Task: estimate the LDA (VWN) result for Ca2Co3Cd in #166 (spins up-up-down).
Answer: magnetic moment 0.05 μB/atom

Q: What does PET-MAD-S 1.6+D3(BJ) (machine-learned potential) give for C7H10O5 in P21 (at 1 GPa) (remark: without LO-TO splitting)?
A: The highest zone-center phonon is 3316 cm-1.

Task: estimate the PET-MAD-S 1.6 (machine-learned potential) result for VTi5C6 in #12.
Answer: lowest optical phonon at the zone centre (negative if imaginary) 190.6 cm⁻¹

Task: estimate the SevenNet-l3i5 (machine-learned potential) result for CdZnSeTe in #25.
Answer: volume 29.6 Å³/atom

Task: estimate the LDA+SOC result for vanadium monoselenide in #194 (remark: not the ground state).
Answer: density of states within about 0.2 eV of the Fermi level 1.239 states/eV per atom, largest spin moment on one atom 2.064 μB and largest orbital moment on one atom, in size 0.043 μB

Task: estimate the BEEF-vdW result for In2Ga2SSe5 in #164.
Answer: volume 26.0 Å³/atom

Q: What does r2SCAN+rVV10 give for carbon diselenide in #64 (at 4 GPa)?
A: The theoretical band gap is 1.17 eV.

Q: What does MS-B86bl give for Sc3AgZn2 in #164?
A: The volume is 19.4 Å³/atom.

Task: estimate the hybrid DFT (HSE06) result for Ti5Ir in P4/mmm (remark: doubtful: it includes the strain energy of another functional's geometry).
Answer: energy relative to the C2/m structure 19.35 meV/atom

Q: What does optB86b-vdW give for lead metavanadate in #162?
A: The theoretical smallest direct gap is 0.566 eV.
When PbV2O6 (Pnma) is measured, the band gap is 2.6 eV.

Q: What does SevenNet-0 (machine-learned potential) give for Ca2CeIr in #63?
A: The bulk modulus is 29 GPa.

Q: What does PET-OMat-S (machine-learned potential) give for Lu6In2N in #225 (on the lattice of Sc6In2N)?
A: The shear modulus (Hill average) is 61.97 GPa, the Young's modulus (Hill average) is 158.2 GPa, the elastic constant C11 is 182.2 GPa, the elastic constant C12 is 85.72 GPa, the elastic constant C44 is 73.28 GPa and the Poisson's ratio (Hill average) is 0.276.